DFT-r2SCAN predicts that the (1 0 3) surface of Mn2DySi2 in I4/mmm, No. 139 has an Ead of H using r²SCAN of -0.46 eV, an adsorption energy of NH2 calculated with the r²SCAN functional of -0.94 eV and a r²SCAN adsorption energy difference ΔE_H − ΔE_NH2 of 0.48 eV.

DFT-r2SCAN predicts that the (2 0 1) surface of ThTb3N4 in Cmmm, No. 65 has an E_vac − EF of 1.59 eV.

DFT-r2SCAN gives the (11-20) surface of InCu4Mn in P63mc, No. 186 an E_vac − EF of 4.20 eV.

r²SCAN+D4 gives ZrGa2I6 in R-3, No. 148 a sliding energy barrier of 1.53 meV/Å^2 and an interlayer sliding barrier (at the harder gap if there are two) of 1.53 meV/Å^2.

DFT-r2SCAN gives the (0 1 4) surface of MgCaO2 in Pnma, No. 62 a surface formation energy of 1.46 J m-2.

DFT-r2SCAN predicts that interstitial F in Fe7Mn in I4/mmm, No. 139 has a ΔV on adding one F atom of 14.1 Å^3 and a Δμ_tot of the cell upon incorporation of a single F atom of 1.71 μ_B.

HSEsol gives CuGaTeS in Cc a magnetic moment of 0.00 μ_B/atom.

DFT-r2SCAN predicts that Be2MgN2 in P-3m1, No. 164 has a magnetic moment of 0.00 μ_B/atom.

DFT-r2SCAN gives BaLaZnRuO6 in P1 a magnetic moment of 0.00 μ_B/atom.

r²SCANh predicts that In8Mg16AsP7N32 in Cm, No. 8 has a computed electronic band gap of 3.10 eV.

HSE06, as a correction to r²SCAN+rVV10 gives the (11-26) surface of paraelectric NbLiO3 (remark: a learned potential puts a cut that couldn't be used 0.10 J/m² lower; the crystal distorts in a learned potential) an ionization energy (HSE06) of 8.19 eV and an EA (HSE06, most stable surface) of 4.23 eV. Experimentally, NbLiO3 (R3c) has an electron affinity of 1.5 eV.

DFT-r2SCAN gives Al4FeY in P21/m, No. 11 a site magnetic moment (max.) of 1.86 μ_B, a μ0M of 0.00 T, an unsigned degree of spin polarisation at EF of 0.00 % and a FM stabilisation energy against the most favourable competing order of -72.1 meV per magnetic atom.

DFT-r2SCAN predicts that silver dissolved at low concentration in Zr6C5 in C2/m, No. 12 has a solution enthalpy ΔH_sol of silver of 3.38 eV, an Ag solution enthalpy at saturation of 3.39 eV and a volume change per Ag solute atom of 15.7 Å^3.

DFT-r2SCAN gives TlLu3 in P63/mmc, No. 194 (remark: the magnetic order is undecided) a site magnetic moment (max.) of 0.29 μ_B, a μ0M of 0.16 T, an unsigned degree of spin polarisation at EF of 35 % and a FM stabilisation energy against the most favourable competing order of 1 meV per magnetic atom.

DFT-r2SCAN predicts that NbSc7B16 in P6/mmm, No. 191 has a computed electronic band gap of 0.00 eV.

r²SCAN+rVV10 gives InHg2AgSe4 in Cm, No. 8 a formation energy per atom of -0.34 eV per atom.

r²SCANh predicts that zinc blende BeS in F-43m, No. 216 (no spin) has an atomic volume of 14.4 Å3/atom.

r²SCAN+rVV10 predicts that CoCaOS in P63mc, No. 186 has a site magnetic moment (max.) of 2.14 μ_B, a μ0M of 0.00 T and a FM stabilisation energy against the most favourable competing order of -42 meV per magnetic atom. Measurements on CoCaOS (P63mc) find an ordered moment of 2.72 μB (for Co, 8 K, neutron powder diffraction).

r²SCAN, against HSE06's band edges gives interstitial Fe in SnHgCu2TeS3 in Cm, No. 8 a depth of the defect's deepest level from the nearer band edge of 0.25 eV.

an optimally tuned hybrid (PBE-based, with a spin-orbit correction) gives GeSi3O8 in Immm a computed band gap indirectness (E_dir − Eg) from the optimally tuned hybrid of 0.00 eV.

DFT-r2SCAN predicts that Al4Y3 in Immm, No. 71 has a calculated density of 3.86 g/cm^3, an energy relative to competing phases of 26 meV/atom, a cohesive energy of 4.33 eV per atom and a DOS(EF) of 0.48 per eV per atom.

r²SCAN+rVV10 gives NbFeS3 in P21/m, No. 11 a computed electronic band gap of 0.00 eV.

RPBE predicts that the (01-12) surface of Ti8C4O3 in R-3m, No. 166 has an energy of nitrogen adsorption with the revised Perdew–Burke–Ernzerhof (RPBE) functional of -2.69 eV.

DFT-r2SCAN predicts that the (1 1 0) surface of InPt7 in Fm-3m, No. 225 has a surface formation energy of 1.69 J m-2.